Formula  Space group  Case  Theory  Calculated smallest valence-to-conduction band gap at the same k-point [eV]  observed
antimony sesquioxide (Sb2O3)  P63mc  under 8 GPa  GLLB-SC  1.586  Sb2O3 (Pccn) at ambient pressure: band gap 3.32 eV (powder, UV-Vis diffuse reflectance)